Calculations on LaNaO$_{2}$ [R$\bar{3}$m] with HSE06 hybrid DFT yield a calculated minimum vertical band gap of 3.454 eV.
With HSE06 hybrid DFT, we obtain for K$_{2}$OsZnC$_{6}$N$_{6}$ [Fm$\bar{3}$m] a calculated minimum vertical band gap of 5.037 eV and a median optical excitation energy of 9.845 eV.
With mBJ, we obtain for Rb2InBiI6 [R3] (under an applied pressure of 1 GPa) a calculated minimum vertical band gap of 0.943 eV.
Calculations on Cs$_{3}$Ag$_{2}$Br [P4/mmm] with SCAN yield a calculated minimum vertical band gap of 1.448 eV.
Calculations on SbSeCl [P63mc] with r2SCANh yield a calculated minimum vertical band gap of 1.508 eV.
With HSE06 hybrid DFT, we obtain for K$_{6}$Au$_{2}$IBr$_{3}$ [C2] a calculated minimum vertical band gap of 3.948 eV.
Calculations on Sr$_{2}$AuP [Fm$\bar{3}$m] with BLYP yield a calculated minimum vertical band gap of 0.988 eV.
With DFT (PBEsol), we obtain for CuGaCl4 [I-4] a calculated minimum vertical band gap of 2.065 eV.
Calculations on CaMg2S3 [P-3m1] with PBEsol+D3 yield a calculated minimum vertical band gap of 3.388 eV.
With HSE06 hybrid DFT, we obtain for ScInS2 [P63/mmc] (-4.5% biaxial strain in the (0001) plane) (remark: doubtful) a calculated minimum vertical band gap of 2.150 eV.
With r2SCAN+D4, we obtain for RbAcSe$_{2}$ [P6$_{3}$/mmc] (cell parameters taken from RbAcTe$_{2}$) a calculated minimum vertical band gap of 2.797 eV.
Calculations on AgCu$_{2}$VSe$_{4}$ [P$\bar{4}$2m] with r2SCAN meta-GGA yield a calculated minimum vertical band gap of 1.226 eV.
Calculations on K$_{2}$SrSnTe$_{4}$ [I$\bar{4}$2m] (uniaxial strain ∥ [100]: -0.75%) with EV93 yield a calculated minimum vertical band gap of 1.313 eV.
With r2SCAN meta-GGA, we obtain for RbAu$_{3}$S$_{2}$ [P$\bar{3}$m1] a calculated minimum vertical band gap of 2.520 eV.
With GW (G0W0 from r2SCAN), we obtain for Hg2Cd3S5 [R3m] (on the lattice of Hg2Zn3S5) a calculated minimum vertical band gap of 1.398 eV.
With DFT (PBEsol), we obtain for Li2CdSiSe4 [I-4] a calculated minimum vertical band gap of 2.473 eV.
Calculations on Ga$_{5}$AlP$_{6}$ [C222] with r2SCAN0 yield a calculated minimum vertical band gap of 3.086 eV.
Calculations on MgSc$_{2}$Se$_{2}$Te$_{2}$ [P1] with HSE06 hybrid DFT yield a calculated minimum vertical band gap of 2.764 eV.
Calculations on BaMg2O3 [Immm] with rMS-RPBEl yield a calculated minimum vertical band gap of 3.633 eV.
With vdW-DF3-opt1, we obtain for Na2AlH5 [P4/mmm] a calculated minimum vertical band gap of 2.088 eV.
With DSH, we obtain for In$_{2}$PbI$_{4}$ [C2/m] a calculated minimum vertical band gap of 2.782 eV.
With r2SCAN meta-GGA, we obtain for Mg$_{6}$SeS$_{5}$ [P$\bar{6}$2m] a calculated minimum vertical band gap of 3.870 eV.
Calculations on SrZrO$_{3}$ [R$\bar{3}$c] with M05-2X yield a calculated minimum vertical band gap of 8.764 eV.
Calculations on Ca$_{2}$Cd$_{3}$Se$_{4}$Te [Cm] with DFT-LDA yield a calculated minimum vertical band gap of 1.118 eV.
Calculations on HfZr$_{2}$SiC$_{4}$ [P3m1] (biaxial ε$_{∥}$ = +0.75%, (11$\bar{2}$0) plane) with GLLB-SC yield a calculated minimum vertical band gap of 1.848 eV.
With SG4, we obtain for Al$_{3}$BN$_{2}$P$_{2}$ [Cm] (cell parameters taken from Al$_{3}$BN$_{2}$As$_{2}$) a calculated minimum vertical band gap of 0.335 eV.
With DFT (PBEsol), we obtain for ScTlGeF6 [P312] a calculated minimum vertical band gap of 4.397 eV.
Calculations on Cs$_{3}$TaS$_{2}$Se$_{2}$ [Fmm2] with GLLB-SC yield a calculated minimum vertical band gap of 4.448 eV.
When HGaO2 (Pnma) is measured, the band gap is 5.27 eV (film). With HSE06 hybrid DFT, we obtain for HGaO$_{2}$ [R$\bar{3}$m] (cell parameters taken from HAlO$_{2}$) a calculated minimum vertical band gap of 6.549 eV.
Calculations on K$_{2}$LiScI$_{2}$Br$_{4}$ [I4/m] with rMS-RPBEl yield a calculated minimum vertical band gap of 3.317 eV.
With B3LYP, we obtain for TiSi3O8 [Pmmm] a calculated minimum vertical band gap of 2.986 eV.
With HISS, we obtain for Cd$_{2}$BiSbO$_{6}$ [R$\bar{3}$] a calculated minimum vertical band gap of 3.790 eV.